Simulation summary

Formula  Space group  Method  Result  experiment
Ca3 Mo1 O6 Sc1  R-3c  HSE06  computed least direct gap 2.28 eV  -
MgBe4C2HF  P63mc  HSE06  computed least direct gap 1.32 eV  -
SnGeO4  Pbcn  r2SCAN+rVV10  computed least direct gap 2.18 eV  -
Co4 Mn1 O8  P21/c  HSE06  computed least direct gap 2.38 eV; density 6.29 g/cm³; energy above competing phases 101 meV/atom  -
Bi1 O4 Si2  P-1  r2SCAN+rVV10  computed least direct gap 0.05 eV  -
ordered Mg0.5Cd0.5Te0.5Se0.5  R3m  HSE06  computed least direct gap 1.83 eV  -
Al2 Cu1 O6 Sb1  P1  r2SCAN+rVV10  computed least direct gap 0.31 eV  -
NiO  P63/mmc  HSE06  computed least direct gap 4.51 eV  NiO (R-3m): band gap = 4.0 eV (powder, O K-edge x-ray emission and absorption)